Simulation summary

| Crystal | Symmetry | Theory | Mean atomic volume [A^3/atom] | observed |
|---|---|---|---|---|
| Ge2N2O | Cmc2_1 | DFT (PBEsol) | 13.8 | volume 13.68 Å³/atom (diffraction) |
| MnSbS2Br | C2/m | PET-OMat-S (machine-learned potential) | 23.7 | volume 23.38 Å³/atom (diffraction) |
| millerite (NiS) | R3m | SevenNet-l3i5 (machine-learned potential) | 13.8 | volume 14.02 Å³/atom (diffraction) |
| gamma-Si3N4 | Fd-3m | PET-OMat-S+D3(BJ) (machine-learned potential) | 8.3 | Si3N4 (P63/m): volume 10.39 Å³/atom (200 K, diffraction) |
| Ti2FeS2Se2 | C2/m | PET-OMat-S (machine-learned potential) | 17.3 | - |
| Ni3Pd | Pmmn | DFT (PBEsol) | 11.5 | - |
| PtNi4La | Cmmm | optB88-vdW | 15.2 | - |
| In3NPAs | Imm2 | SevenNet-0 (machine-learned potential) | 23.5 | - |